Simulation summary

Cs2Te3 in Cmc21, (110) surface, 6.9 Å film / DFT-PBEsol / CBM depth below vacuum 3.01 eV
tetragonal GaSb(100) slab in I$\bar{4}$m2, 10.9 Å thick layer / DFT-HSE06 (remark: doubtful: it includes the strain energy of another functional's geometry) / surface energy per unit area 0.33 J/m2
triclinic LiC$_2$HO$_2$ in P$\bar{1}$ / CHGNet 0.3.0+D3(BJ) (machine-learned potential) / V/N 9.6 Å³/atom [measured: volume 9.79 Å³/atom (120 K, diffraction)]
monoclinic ZnAl$_4$O$_7$ in C2/c, neutral V$_{O}$ (site 2 of 4), 48-atom supercell / M06-SX / calculated width of the largest electronic gap close to E$_F$ 4.598 eV / calculated highest occupied to lowest unoccupied eigenvalue gap 4.598 eV
rhombohedral RaB$_2$PbO$_6$ in R$\bar{3}$, neutral O$_{i}$, 40-atom supercell / DFT-r2SCAN / calculated width of the largest electronic gap close to E$_F$ 1.778 eV / calculated highest occupied to lowest unoccupied eigenvalue gap 0.581 eV
monoclinic ordered WS$_{1.5}$Te$_{0.5}$ in C2/m, nanosheet, 3-layer / HISS (remark: doubtful) / CBM depth below vacuum 4.44 eV
Sr2MgAg in P4/mmm, (110) surface, 5.5 Å film / DFT-r2SCAN (remark: doubtful) / DOS within ~0.2 eV of E$_F$ 1.073 states/eV per atom
rhombohedral FrLuS$_2$ in R$\bar{3}$m / HISS / K$_0$ 48 GPa
orthorhombic Au$_8$Ag$_3$Ga$_2$(110) slab in Cmmm, 20.9 Å thick layer / DFT-HSE06 / calculated VBM–CBM gap 0.00 eV
LuNiPb in P-62m / DFT-HSE06 / V/N 20.0 Å³/atom
α-LiNbWO$_6$(100) slab, 4.7 Å thick layer / optPBE-vdW (remark: doubtful: it includes the strain energy of another functional's geometry) / surface energy per unit area 0.85 J/m2
Cu2InAlS2Se2 in C2, neutral Al vacancy, 32-atom cell / rMS-RPBEl (remark: doubtful: the moment doesn't fit the electron count, so bands are partly filled on this k-mesh) / total magnetic moment per cell 0.755 μ_B / largest atomic spin magnetic moment 0.064 μ_B
monoclinic TaSe$_3$ in P2$_1$/m / r2SCAN+D3(BJ) / mean separation ⟨d⟩ between selenium and its 3 closest neighbors 2.653 Å
orthorhombic TaRhZn$_2$ in Cmm2 / PBEsol+DMFT / calculated VBM–CBM gap 0.00 eV
TiIrGe in P-6m2, Sb substituting for Ge, 1 in 12 / DFT (LDA) / DOS within ~0.4 eV of E$_F$ 0.643 states/eV per atom
hexagonal CdO(0001) slab in P6$_3$/m, 7.4 Å thick layer / DFT-PBEsol / ionization potential 5.90 eV
monoclinic Ta$_5$Cu(110) slab in C2/m, 12.8 Å thick layer / DFT-PBEsol / work function Φ 3.92 eV
tetragonal Mg$_5$Au$_4$Ge(110) slab in P4/mmm, 9.2 Å thick layer / DFT-r2SCAN / work function Φ 3.98 eV
zircon-type LuVO$_4$ in I4$_1$/amd, P$_{O}$, dopant: P, 12.5% / DFT-HSE06 / calculated width of the largest electronic gap close to E$_F$ 1.502 eV / calculated highest occupied to lowest unoccupied eigenvalue gap 1.502 eV / total magnetic moment per cell 1 μ_B / largest atomic spin magnetic moment 0.403 μ_B [measured: LuVO4 (I41/amd): optical gap 3.76 eV (at an unstated temperature, by optical absorption, on a single crystal)]
orthorhombic KNaPtAs$_2$ in Cmcm / MACE-MPA-0 (machine-learned potential) / ΔE$_f$ -0.47 eV per atom
ordered HfS$_{1.6}$Se$_{0.4}$, neutral V$_{Hf}$ (next to 4 S and 2 Se) in a sheet, 30-atom supercell, referenced to the pure elements / PET-OMat-S (machine-learned potential) (remark: doubtful: the cell, or its vacuum, may be too small for this result) / formation energy 6.77 eV
rhombohedral BaPdNiGa in R3m / DFT-HSE06 / DOS within ~0.4 eV of E$_F$ 0.422 states/eV per atom
tetragonal MgZr$_2$In(100) slab in I4/mmm, 10.9 Å thick layer / DFT-r2SCAN / DOS within ~0.2 eV of E$_F$ 1.085 states/eV per atom
H-phase Ti$_2$AlN, Pt$_{Al}$, dopant: Pt, 12.5% / r2SCAN+SOC / DOS within ~0.4 eV of E$_F$ 0.425 states/eV per atom
low-pressure Mg$_3$BN$_3$, Se$_{B}$, dopant: Se, 12.5% / WC / total magnetic moment per cell 1 μ_B / largest atomic spin magnetic moment 0.320 μ_B
orthorhombic Sc$_2$Cu$_2$Sn in Cmmm / DFT-r2SCAN / DOS within ~0.2 eV of E$_F$ 0.726 states/eV per atom
Ag4Sn in I4/m / DFT-PBEsol / elastic stiffness c33 126.7 GPa / elastic stiffness c44 39.61 GPa / Poisson's ratio (Hill) 0.382 / v$_L$ (polycrystal) 3.710 km/s / v$_t$ (polycrystal) 1.621 km/s / Debye temperature (elastic) 208.7 K
orthorhombic Ag$_3$Cu$_7$ in Pmmm / DFT-r2SCAN / calculated VBM–CBM gap 0.00 eV
monoclinic Ba$_2$TaN$_3$(001) slab in C2/c, 13.2 Å thick layer / DFT-HSE06 / surface energy per unit area 0.69 J/m2
orthorhombic Sr$_2$Ir$_2$CuSi$_3$ in Amm2, neutral O$_{i}$, 32-atom supercell, referenced to the pure elements / rMS-RPBEl (remark: doubtful: it includes the strain energy of another functional's geometry) / formation energy -2.91 eV
B2 TiRu in Pm-3m, Nb substituting for Ru, 1 in 16 / DFT-PBEsol / substitution energy E$_{sub}$ 1.82 eV
trigonal ordered ZrSnS$_{1.5}$Se$_{2.5}$ in P3m1, neutral Sn$_{Se}$ (site 5 of 5), 36-atom supercell / DFT (LDA) / largest atomic spin magnetic moment 0.000 μ_B